DFT results

CaZnSiTe4 (I-4) | LAK | enthalpy of formation: -0.62 eV/atom
CuCrSe$_2$ (copper chromium selenide) (R3m, No. 160), under an applied pressure of 10 GPa | HSE12 (remark: doubtful) | calculated bandgap: 0.87 eV
RhAl$_3$S$_6$ (rhodium aluminum sulfide) (R$\bar{3}$, No. 148), +0.8% axial strain in the [0001] direction | r²SCAN (remark: without LO-TO splitting) | highest-frequency Γ mode without LO–TO splitting: 397 cm⁻¹
KCoO2 (P4/nmm), +2% biaxial strain in the (001) plane | HSE06 (remark: not the ground state) | mean atomic volume: 14.8 Å³ per atom [experiment: unstrained KCoO2 (P4/nmm): volume 14.36 Å³/atom (diffraction)]
MnFe2Rh (I4/mmm) | PBEsol+DMFT | maximum dynamically screened moment of a d shell in the paramagnetic state: 2.306 μ_B | largest instantaneous d-shell magnetic moment: 2.932 μ_B
P$_2$SeTh$_2$ (P$\bar{3}$m1, No. 164) | LDA+SOC | enthalpy of formation: -1.33 eV/atom
Sc-Ru-Ni-In compound ScRuNiIn (F$\bar{4}$3m, No. 216) | TPSS | calculated bandgap: 0.00 eV
Mg$_7$CdO$_8$ (magnesium cadmium oxide) (Pmmm, No. 47), same cell size and shape as Mg$_7$ZnO$_8$ | PBEsol+D3(BJ) | calculated minimum vertical band gap: 3.857 eV
chalcopyrite GaLiSe$_2$ | PBEsol | harmonic mean of the directional hole effective masses: 0.430 m0 | Voigt–Reuss–Hill shear modulus: 17.07 GPa | Hill Young's modulus E$_H$: 44.63 GPa | elastic stiffness coefficient c$_{11}$: 54.11 GPa | elastic stiffness coefficient c$_{12}$: 25.57 GPa
omega-Ti, +0.75% axial strain in the [0001] direction | GFN1-xTB (tight binding) | energy relative to the unstrained structure: 1.075 meV per atom | σ$_{uniaxial}$ (tensile > 0): 1.512 GPa
Sc4SiSe3 (I4/mmm), +2% uniaxial strain along [100] | r²SCAN | electronic DOS in a window of about ±0.2 eV centered on the Fermi energy: 0.419 states/eV per atom | energy relative to the unstrained structure: 4.667 meV per atom | σ$_{uniaxial}$ (tensile > 0): 3.465 GPa
Ga3In2P4Sb (Cm) | PBEsol | average electron effective mass: 0.06 m0